{"compound": "MgPtO3", "space_group": "R3c", "system": "zinc-on-magnesium substitution (Zn_Mg), 1-in-8 replacement", "method": "r²SCAN", "onset of strong absorption (10 per μm) [eV]": 2.151, "reflectance at 589 nm [%]": 33.64, "refractive index at 589 nm": 3.712, "refractive index at 193 nm": 1.227, "extinction coefficient at 193 nm": 1.245}
{"compound": "Yb6O6Se2S", "space_group": "P-31m", "method": "HSE06", "onset of strong absorption (10 per μm) [eV]": 5.302, "reflectance at 589 nm [%]": 14.26, "refractive index at 589 nm": 2.213, "extinction coefficient at 589 nm": 0.000, "refractive index at 193 nm": 2.781, "extinction coefficient at 193 nm": 0.724}
{"compound": "ordered PbSe0.375Te0.5S0.125", "space_group": "Pm", "method": "r²SCAN", "onset of strong absorption (10 per μm) [eV]": 1.565, "reflectance at 589 nm [%]": 56.38, "refractive index at 589 nm": 6.104, "extinction coefficient at 589 nm": 2.347, "refractive index at 193 nm": 1.075, "extinction coefficient at 193 nm": 1.386}
{"compound": "CsTlCu2Ti2Se6", "space_group": "Pm", "method": "PBEsol", "onset of strong absorption (10 per μm) [eV]": 1.176, "reflectance at 589 nm [%]": 39.65, "refractive index at 589 nm": 3.447, "extinction coefficient at 589 nm": 1.752, "refractive index at 193 nm": 1.598, "extinction coefficient at 193 nm": 1.573}
{"compound": "TaVO5", "space_group": "P4/n", "method": "RS-DDH", "onset of strong absorption (10 per μm) [eV]": 4.566, "reflectance at 589 nm [%]": 14.91, "refractive index at 589 nm": 2.258, "extinction coefficient at 589 nm": 0.000, "refractive index at 193 nm": 2.531, "extinction coefficient at 193 nm": 1.683}
{"compound": "ThTlAuSe3", "space_group": "Cmcm", "method": "HSE06", "onset of strong absorption (10 per μm) [eV]": 2.835, "reflectance at 589 nm [%]": 30.73, "refractive index at 589 nm": 3.488, "extinction coefficient at 589 nm": 0.000, "refractive index at 193 nm": 1.755, "extinction coefficient at 193 nm": 1.906}
{"compound": "ordered CsRb2Au3Sb1.5As0.5", "space_group": "Pm", "method": "r2SCAN0", "onset of strong absorption (10 per μm) [eV]": 2.870, "reflectance at 589 nm [%]": 26.61, "refractive index at 589 nm": 3.131, "extinction coefficient at 589 nm": 0.000, "refractive index at 193 nm": 1.272, "extinction coefficient at 193 nm": 1.647}
{"compound": "ordered Ca3Sn0.5Si0.5O", "space_group": "P4/mmm", "method": "HSE06", "onset of strong absorption (10 per μm) [eV]": 0.665, "reflectance at 589 nm [%]": 33.05, "refractive index at 589 nm": 2.958, "extinction coefficient at 589 nm": 1.417, "refractive index at 193 nm": 1.142, "extinction coefficient at 193 nm": 1.505}
{"compound": "Co3RhAs4S4", "space_group": "R3", "method": "r²SCAN", "onset of strong absorption (10 per μm) [eV]": 1.599, "reflectance at 589 nm [%]": 51.45, "refractive index at 589 nm": 5.183, "extinction coefficient at 589 nm": 2.114, "refractive index at 193 nm": 1.336, "extinction coefficient at 193 nm": 2.126}
{"compound": "ordered K0.75Na0.25HS", "space_group": "P1", "method": "GW (G0W0@HSE06)", "onset of strong absorption (10 per μm) [eV]": 6.979, "reflectance at 589 nm [%]": 4.276, "refractive index at 589 nm": 1.521, "extinction coefficient at 589 nm": 0.000, "refractive index at 193 nm": 1.770, "extinction coefficient at 193 nm": 0.108}
{"compound": "ordered Ge1.5Si1.5N4", "space_group": "P-6", "system": "hafnium-on-germanium substitution (Hf_Ge), 1-in-6 replacement", "method": "r²SCAN", "onset of strong absorption (10 per μm) [eV]": 5.028, "reflectance at 589 nm [%]": 13.68, "refractive index at 589 nm": 2.174, "extinction coefficient at 589 nm": 0.000, "refractive index at 193 nm": 2.591, "extinction coefficient at 193 nm": 0.781}
{"compound": "ordered MgTe0.5Se0.5", "space_group": "P4/mmm", "method": "LDA", "onset of strong absorption (10 per μm) [eV]": 2.781, "reflectance at 589 nm [%]": 29.20, "refractive index at 589 nm": 3.351, "extinction coefficient at 589 nm": 0.031, "refractive index at 193 nm": 1.723, "extinction coefficient at 193 nm": 2.724}
{"compound": "Au2GeO3", "space_group": "Cc", "method": "r²SCAN", "onset of strong absorption (10 per μm) [eV]": 2.919, "reflectance at 589 nm [%]": 19.34, "refractive index at 589 nm": 2.561, "extinction coefficient at 589 nm": 0.141, "refractive index at 193 nm": 1.898, "extinction coefficient at 193 nm": 1.183}
{"compound": "K2Au4AsPSe8", "space_group": "P222", "method": "HSE06", "onset of strong absorption (10 per μm) [eV]": 2.580, "reflectance at 589 nm [%]": 23.69, "refractive index at 589 nm": 2.872, "extinction coefficient at 589 nm": 0.249, "refractive index at 193 nm": 2.018, "extinction coefficient at 193 nm": 1.323}
{"compound": "Ca2Sb2O2Se3", "space_group": "C2/m", "method": "PBEsol", "onset of strong absorption (10 per μm) [eV]": 1.262, "reflectance at 589 nm [%]": 47.98, "refractive index at 589 nm": 3.967, "extinction coefficient at 589 nm": 2.415, "refractive index at 193 nm": 1.648, "extinction coefficient at 193 nm": 1.900}
{"compound": "LiHfRhPb", "space_group": "F-43m", "method": "HSE06", "onset of strong absorption (10 per μm) [eV]": 2.141, "reflectance at 589 nm [%]": 47.39, "refractive index at 589 nm": 5.398, "extinction coefficient at 589 nm": 0.331, "refractive index at 193 nm": 2.078, "extinction coefficient at 193 nm": 2.691}
{"compound": "NaCl-type MgTe", "method": "r²SCAN", "onset of strong absorption (10 per μm) [eV]": 2.997, "reflectance at 589 nm [%]": 26.13, "refractive index at 589 nm": 3.091, "extinction coefficient at 589 nm": 0.000, "refractive index at 193 nm": 1.745, "extinction coefficient at 193 nm": 2.741}
{"compound": "Al6AsP5", "space_group": "R3", "method": "PBEsol", "onset of strong absorption (10 per μm) [eV]": 3.100, "reflectance at 589 nm [%]": 30.09, "refractive index at 589 nm": 3.430, "extinction coefficient at 589 nm": 0.000, "extinction coefficient at 193 nm": 2.702}
{"compound": "ordered Cd0.2Zn0.8O", "space_group": "I-4", "method": "Hartree-Fock", "onset of strong absorption (10 per μm) [eV]": 10.42, "reflectance at 589 nm [%]": 4.936, "refractive index at 589 nm": 1.571, "extinction coefficient at 589 nm": 0.000, "refractive index at 193 nm": 1.641, "extinction coefficient at 193 nm": 0.000}
{"compound": "Ca2MgS3", "space_group": "Immm", "method": "PBEsol", "onset of strong absorption (10 per μm) [eV]": 3.532, "reflectance at 589 nm [%]": 19.41, "refractive index at 589 nm": 2.575, "extinction coefficient at 589 nm": 0.000, "refractive index at 193 nm": 2.387, "extinction coefficient at 193 nm": 1.860}
{"compound": "YGa2AlN4", "space_group": "Pmm2", "method": "SCAN0", "onset of strong absorption (10 per μm) [eV]": 4.753, "reflectance at 589 nm [%]": 14.85, "refractive index at 589 nm": 2.254, "extinction coefficient at 589 nm": 0.000, "refractive index at 193 nm": 2.951, "extinction coefficient at 193 nm": 0.726}
{"compound": "TiSe2O6", "space_group": "P21/c", "method": "PBE0-1/3", "onset of strong absorption (10 per μm) [eV]": 5.720, "reflectance at 589 nm [%]": 10.23, "refractive index at 589 nm": 1.940, "extinction coefficient at 589 nm": 0.000, "refractive index at 193 nm": 2.594, "extinction coefficient at 193 nm": 0.821}
{"compound": "ZnP2", "space_group": "Pna21", "method": "B1WC", "onset of strong absorption (10 per μm) [eV]": 3.117, "reflectance at 589 nm [%]": 26.89, "refractive index at 589 nm": 3.154, "extinction coefficient at 589 nm": 0.000, "refractive index at 193 nm": 2.600, "extinction coefficient at 193 nm": 2.520, "experiment": "ZnP2 (P41212): refractive index 3.115 (single crystal, at 632.8 nm, along c, 293 K)"}
{"compound": "ordered CdS0.75Te0.25", "space_group": "Cm", "method": "r²SCAN", "onset of strong absorption (10 per μm) [eV]": 2.909, "reflectance at 589 nm [%]": 21.01, "refractive index at 589 nm": 2.674, "extinction coefficient at 589 nm": 0.210, "refractive index at 193 nm": 1.710, "extinction coefficient at 193 nm": 1.886}
{"compound": "wurtzite AlAs", "space_group": "P63mc", "method": "r²SCAN", "onset of strong absorption (10 per μm) [eV]": 3.341, "reflectance at 589 nm [%]": 27.51, "refractive index at 589 nm": 3.206, "extinction coefficient at 589 nm": 0.000, "refractive index at 193 nm": 1.490, "extinction coefficient at 193 nm": 2.888, "experiment": "AlAs (zincblende, F-43m): refractive index 3.3 (at 500 nm)"}
{"compound": "CdAl4As4S", "space_group": "Cm", "method": "PBEsol", "onset of strong absorption (10 per μm) [eV]": 2.701, "reflectance at 589 nm [%]": 31.66, "refractive index at 589 nm": 3.565, "extinction coefficient at 589 nm": 0.162, "refractive index at 193 nm": 1.347, "extinction coefficient at 193 nm": 2.470}
{"compound": "rock-salt PbSe", "space_group": "Fm-3m", "method": "optB88-vdW", "onset of strong absorption (10 per μm) [eV]": 1.364, "reflectance at 589 nm [%]": 56.92, "refractive index at 589 nm": 5.896, "extinction coefficient at 589 nm": 2.681, "refractive index at 193 nm": 0.911, "extinction coefficient at 193 nm": 1.285, "experiment": "refractive index 4.8 (rock salt, 300 K)"}
{"compound": "AgGaP2Se6", "space_group": "C2", "method": "rev-vdW-DF2", "onset of strong absorption (10 per μm) [eV]": 1.655, "reflectance at 589 nm [%]": 37.30, "refractive index at 589 nm": 3.691, "extinction coefficient at 589 nm": 1.241, "refractive index at 193 nm": 1.898, "extinction coefficient at 193 nm": 2.485}
{"compound": "ordered GeMgS1.5Te0.5", "space_group": "Cm", "method": "mBJ", "onset of strong absorption (10 per μm) [eV]": 2.119, "reflectance at 589 nm [%]": 39.37, "refractive index at 589 nm": 4.323, "extinction coefficient at 589 nm": 0.429, "refractive index at 193 nm": 1.788, "extinction coefficient at 193 nm": 1.893}
{"compound": "Cs2CuAuCl6", "space_group": "I4/mmm", "method": "LC-ωPBE", "onset of strong absorption (10 per μm) [eV]": 5.931, "reflectance at 589 nm [%]": 10.70, "refractive index at 589 nm": 1.972, "extinction coefficient at 589 nm": 0.000, "refractive index at 193 nm": 2.718, "extinction coefficient at 193 nm": 1.706}
{"compound": "β-BeO", "system": "germanium-on-beryllium substitution (Ge_Be), 1-in-16 replacement", "method": "LDA", "onset of strong absorption (10 per μm) [eV]": 3.782, "reflectance at 589 nm [%]": 9.706, "refractive index at 589 nm": 1.905, "extinction coefficient at 589 nm": 0.000, "refractive index at 193 nm": 2.071, "extinction coefficient at 193 nm": 0.029}
{"compound": "α-cristobalite SiO2", "space_group": "P41212", "method": "r²SCAN", "onset of strong absorption (10 per μm) [eV]": 8.461, "reflectance at 589 nm [%]": 3.804, "refractive index at 589 nm": 1.485, "extinction coefficient at 589 nm": 0.000, "refractive index at 193 nm": 1.603, "extinction coefficient at 193 nm": 0.000, "experiment": "refractive index 1.48 (cristobalite, average index)"}